crystal; space group; system; theory; result; experiment
SnSi₃Ge₄; R3m; -; HSE12s+SOC; computed lowest direct band-gap energy E_dir 0.294 eV; -
Pb2Sn2MgTe5; R3m; -; HSE; "computed lowest direct band-gap energy E_dir 0.735 eV; hole eff. mass (directional harmonic avg.) 0.115 mₑ"; -
Mg₂PbGeN₄; Pmn2₁; constrained to the Mg₂SnGeN₄ lattice; HSE12s; computed lowest direct band-gap energy E_dir 2.208 eV; -
alpha-quartz silicon dioxide; -; pressure: 3 GPa; vdW-DF2; computed lowest direct band-gap energy E_dir 5.950 eV; SiO2 (P42/mnm) at ambient pressure: optical gap 8.75 eV (single crystal, 290 K, optical absorption threshold)